Crystal  Space group  System  Method  Remark  E_form [eV per atom]  measured
Mg2Si0.257Sn0.743  Fm-3m, #225  random solid solution  r2SCAN  -  -0.2  -
monoclinic Ag5Ba2S6Y  C2/m, #12  -  r2SCAN  -  -1.2  -
monoclinic BiCuF6  C2/m, #12  -  r2SCAN+rVV10  -  -2.1  -
monoclinic MoO7TeZn2  P21, #4  -  r2SCAN  -  -1.7  -
Mg0.9Zn0.1SiAs2  I-42d, #122  random solid solution  r2SCAN  -  -0.4  -
Bi3.571Sb0.429GeTe7  P-3m1, #164  random solid solution  r2SCAN+rVV10  -  -0.2  -
Hg0.943Sr0.057Se  F-43m, #216  random solid solution  r2SCAN+rVV10  The cell didn't keep the structure that is given, since its atoms moved up to 1.9 Å from their sites, so its values are those of a distorted form  -0.3  -
Cu12Sb4S13  I-43m  -  r2SCAN  -  -0.3  formation enthalpy = -929 kJ/mol (at 298 K, by electromotive force measurements)
MoS0.233Te1.767  P63/mmc, #194  random solid solution  r2SCAN+rVV10  -  -0.4  -
Ni0.875Cu0.125WO4  P2/c  random alloy  r2SCAN+U  -  -1.9  -
Mg0.733Pt0.267S  Fm-3m, #225  random solid solution  r2SCAN  The cell didn't keep the structure that is given, since its atoms lie 0.33 Å (rms) from their sites, so its values are those of a distorted form  -1.2  -
Gd0.5Ca0.5TiO3  Pnma, #62  random solid solution  r2SCAN+U  -  -3.5  -
monoclinic palladium difluoride  P21/c, #14  -  r2SCAN+rVV10  -  -1.4  PdF2 (P42/mnm): formation enthalpy = -495 kJ/mol (at 298 K, by solution calorimetry)
AgMg2AlTe4  I-42m  -  r2SCAN+rVV10  -  -0.7  -
tetragonal As2ORb2Sc2  I4/mmm, #139  -  r2SCAN+rVV10  -  -1.7  -
monoclinic antimony(III) sulfide  P21/m, #11  -  r2SCAN+rVV10  -  -0.3  Sb2S3 (amorphous, orange): formation enthalpy = -147.3 kJ/mol (298 K)